Computed values

BEEF-vdW predicts that Y5ScN6 (C2/m) has a computed electronic band gap of 0.24 eV. HSE predicts that the (10-11) face of Nb6Cu7 (R-3m) (4.2 Å film) has a computed electronic band gap of 0.00 eV. HISS+SOC predicts that the (11-20) surface of RbK2Bi (P-6m2) (6.2 Å film) has a computed electronic band gap of 0.21 eV. HSE gives a film with its surfaces parallel to the (001) planes of TiTa2Ge6 (about 14 Å thick ({0001} on the underlying hexagonal axes), with Nb for the outermost Ta) a computed electronic band gap of 0.00 eV. When CoSn (P6/mmm) is measured, the band gap is 0 eV (metallic, no gap). HSE gives CoSn (P63/mmc) a computed electronic band gap of 0.00 eV. HSE12s gives Sr4Cu4Si3Ge5 (Cm) a computed electronic band gap of 0.00 eV. HSE12s+SOC predicts that InSn3Bi (P21/m) has a computed electronic band gap of 0.00 eV. When bulk Au (Fm-3m) is measured, the band gap is 0 eV (a metal, no gap). HISS predicts that the (311) face of body-centered cubic Au (6.4 Å film) has a computed electronic band gap of 0.00 eV. BEEF-vdW gives CoSn4 (I41/acd) a computed electronic band gap of 0.00 eV. vdW-DF2 gives the (11-20) surface of CoAuAgSn2 (P3m1) (8.7 Å film) a computed electronic band gap of 0.00 eV. PBE0 gives In2Ga4P3As3 (P1) a computed electronic band gap of 1.74 eV. HSEsol gives Mg2HgZnS4 (I-42m) a computed electronic band gap of 2.78 eV. r²SCAN gives ZrSe2Br2 (P-1) a computed electronic band gap of 1.52 eV. HSE gives the (001) surface of YCu4P2 (P42/mnm) (5.6 Å film) a computed electronic band gap of 0.00 eV. MS1 gives the (110) face of SrScAgSSe2 (Cmcm) (11.5 Å film) a computed electronic band gap of 1.77 eV. r²SCAN predicts that the (001) surface of IrAsTe (P213) (9.2 Å film) has a computed electronic band gap of 0.26 eV. GGA-PBEsol gives a (100) film of BaZnTiSe4 (about 12 Å thick (on the ordered crystal's own axes), with S for the outermost Se) a computed electronic band gap of 1.75 eV. HSE12 predicts that the (11-20) face of KCd2Zn2As3 (R-3m) (10.5 Å film) has a computed electronic band gap of 1.08 eV. GGA-PBEsol predicts that Zn5Se3Te2 (R3m) has a computed electronic band gap of 0.44 eV. HSE predicts that AlInCu (Ima2) has a computed electronic band gap of 0.00 eV. HSE gives the (110) face of BaAu2 (I41/amd) (9.4 Å film) a computed electronic band gap of 0.00 eV. r²SCAN gives the (100) face of W2Mo13 (P-1) (10.2 Å film) a computed electronic band gap of 0.00 eV. HSE predicts that the (11-20) surface of Pb3Sn2STe4 (R3m) (4.4 Å film) has a computed electronic band gap of 1.70 eV. HSE predicts that the (110) face of Mg2Cr2O7 (C2/m) (4.9 Å film) (remark: doubtful: the run may have ended in a false, metastable or unconverged electronic or spin state) has a computed electronic band gap of 0.35 eV. HSE gives TaNbC (P3m1) a computed electronic band gap of 0.00 eV. GGA-PBEsol gives the (110) surface of Mg3La4Sc (P4/mmm) (13.7 Å film) a computed electronic band gap of 0.00 eV. r2SCAN+D3(BJ) predicts that the (100) surface of CaMgPt2Al (I-4m2) (10.2 Å film) has a computed electronic band gap of 0.00 eV. SOGGA gives the (10-10) face of RhCo3Pt2 (P-3m1) (4.6 Å film) a computed electronic band gap of 0.00 eV. HSEsol gives Co5GaB2 (Immm) (remark: doubtful: it relaxed to a cell whose proportions differ from the given one's by over 8%) a computed electronic band gap of 0.00 eV. HSE predicts that a film with its surfaces parallel to the (110) planes of Ca5Zn4Ge (about 10 Å thick (on the ordered crystal's own axes), with Mg for the outermost Ca) has a computed electronic band gap of 0.00 eV. LDA (VWN) gives Sb2Te2Se3 (C2/m) (remark: doubtful: the gap is so narrow that the bands may be crossed or inverted) a computed electronic band gap of 0.12 eV. HISS+SOC gives the (110) surface of Tl4ZrTe4 (C2/m) (16.2 Å film) a computed electronic band gap of 1.31 eV.